## Au4CuSn3 (P-6m2)
DFT-r2SCAN results
D(E) averaged from about 0.4 eV below to about 0.4 eV above EF: 0.383 states/eV per atom

## Cr2B (Fddd)
DFT-PBEsol results
D(E) averaged from about 0.4 eV below to about 0.4 eV above EF: 0.814 states/eV per atom

## cubic perovskite SrFeO3 (Pm-3m, #221), germanium replacing iron (Ge_{Fe}), Ge doping level: 12.5%
v2-sregTM results
D(E) averaged from about 0.4 eV below to about 0.4 eV above EF: 0.243 states/eV per atom
spin polarisation in the vicinity of the Fermi level: -16.61 %
net spin magnetization integrated over the cell: 24.79 μB
largest on-site spin moment: 3.113 μB

## As4 Ca2 Ni1 Pd3 (P-4m2, #115), neutral nickel-on-arsenic antisite (Ni_{As}) (site 2 of 3), 30-atom simulation cell
DFT-HSE06 results
D(E) averaged from about 0.4 eV below to about 0.4 eV above EF: 0.402 states/eV per atom

## S4 Ta1 W1 (P-6m2, #187)
rev-vdW-DF2 results
D(E) averaged from about 0.4 eV below to about 0.4 eV above EF: 0.349 states/eV per atom

## L12 Ni3Al
HSEsol results
D(E) averaged from about 0.4 eV below to about 0.4 eV above EF: 0.238 states/eV per atom
spin polarisation in the vicinity of the Fermi level: -8.38 %
largest on-site spin moment: 0.501 μB
observed: ordered moment 0.075 μB (cubic Cu3Au type (L1_2), for Ni, magnetisation)

## Ge2 Hf3 (P4/mbm, #127), cadmium replacing germanium (Cd_{Ge}), site fraction 1/12
SOGGA11 results
D(E) averaged from about 0.4 eV below to about 0.4 eV above EF: 0.683 states/eV per atom

## Zr2ZnGa3 (R-3m), Hf substituting for Zr, 1 in 8
r2SCAN+SOC results
D(E) averaged from about 0.4 eV below to about 0.4 eV above EF: 0.430 states/eV per atom

## Al1 Ru6 Ti5 (Immm, #71)
DFT-PBEsol results
D(E) averaged from about 0.4 eV below to about 0.4 eV above EF: 0.347 states/eV per atom

## V5Ga3 (Fmmm), neutral Ga vacancy (10-fold site), 32-atom cell
DFT-PBEsol results
D(E) averaged from about 0.4 eV below to about 0.4 eV above EF: 0.776 states/eV per atom

## Zr2Fe3Si (P63/mmc), Hf substituting for Zr, 25% Hf
DFT-HSE06 results
D(E) averaged from about 0.4 eV below to about 0.4 eV above EF: 0.473 states/eV per atom
spin polarisation in the vicinity of the Fermi level: -22.86 %
net spin magnetization integrated over the cell: 10.96 μB
largest on-site spin moment: 2.908 μB

## Ba1 Ni4 O8 (R-3m, #166), sulfur replacing nickel (S_{Ni}) (site 1 of 2), site fraction 1/8
DFT-r2SCAN results
D(E) averaged from about 0.4 eV below to about 0.4 eV above EF: 0.365 states/eV per atom
spin polarisation in the vicinity of the Fermi level: 62.70 %
net spin magnetization integrated over the cell: 5.981 μB
largest on-site spin moment: 1.505 μB

## Sr3BiO6 (R-3), Ba substituting for Sr (site 2 of 2), 16.7% Ba
optPBE-vdW results
D(E) averaged from about 0.4 eV below to about 0.4 eV above EF: 1.117 states/eV per atom

## PdPtGe (P63mc), neutral Ge vacancy, 36-atom cell
DFT-PBEsol results
D(E) averaged from about 0.4 eV below to about 0.4 eV above EF: 0.375 states/eV per atom

## B23 C1 Mg12 (R32, #155), far configuration
vdW-DF2 results
D(E) averaged from about 0.4 eV below to about 0.4 eV above EF: 0.212 states/eV per atom

## Nb2 Ni7 (C2/m, #12), vanadium replacing niobium, V doping level: 12.5%
r2SCAN+rVV10 results
D(E) averaged from about 0.4 eV below to about 0.4 eV above EF: 0.884 states/eV per atom

## Hf2Zr2O (P4/mmm)
DFT-r2SCAN results
D(E) averaged from about 0.4 eV below to about 0.4 eV above EF: 0.714 states/eV per atom

## In2 Nb1 S6 Ta2 (C2, #5), neutral indium monovacancy (V_{In}), 33-atom simulation cell
vdW-DF2 results
D(E) averaged from about 0.4 eV below to about 0.4 eV above EF: 0.371 states/eV per atom

## Al4 Ni2 Ti1 Zn1 (C2/m, #12), manganese replacing titanium (Mn_{Ti}), site fraction 1/4
DFT-HSE06 results
D(E) averaged from about 0.4 eV below to about 0.4 eV above EF: 0.273 states/eV per atom
spin polarisation in the vicinity of the Fermi level: 5.07 %
net spin magnetization integrated over the cell: 1.577 μB
largest on-site spin moment: 3.727 μB

## Ge4 Ni3 Pt1 Ru3 (P3m1, #156)
BEEF-vdW results
D(E) averaged from about 0.4 eV below to about 0.4 eV above EF: 0.734 states/eV per atom

## Al1 Hf1 Pt1 (P-62m, #189), cobalt replacing platinum (Co_{Pt}) (next to 3 Al and 6 Hf), site fraction 1/9
DFT-r2SCAN results
D(E) averaged from about 0.4 eV below to about 0.4 eV above EF: 0.323 states/eV per atom

## rhombohedral Sb (R-3m), Sc substituting for Sb, 3.12% Sc
r2SCAN+SOC results
D(E) averaged from about 0.4 eV below to about 0.4 eV above EF: 0.193 states/eV per atom

## Te6 V2 Zr1, bismuth replacing tellurium (Bi_{Te}) (next to 2 V and 1 Zr) in a sheet, site fraction 1/18
v2-sregTM results
D(E) averaged from about 0.4 eV below to about 0.4 eV above EF: 0.527 states/eV per atom
spin polarisation in the vicinity of the Fermi level: 43.49 %
largest on-site spin moment: 1.734 μB

## Co4 Fe6 Ni1 Pt1 (P4mm, #99), iridium replacing cobalt (Ir_{Co}) (site 1 of 4), Ir doping level: 25%
DFT (LDA) results
D(E) averaged from about 0.4 eV below to about 0.4 eV above EF: 1.165 states/eV per atom
spin polarisation in the vicinity of the Fermi level: -57.52 %
net spin magnetization integrated over the cell: 24.08 μB
largest on-site spin moment: 2.978 μB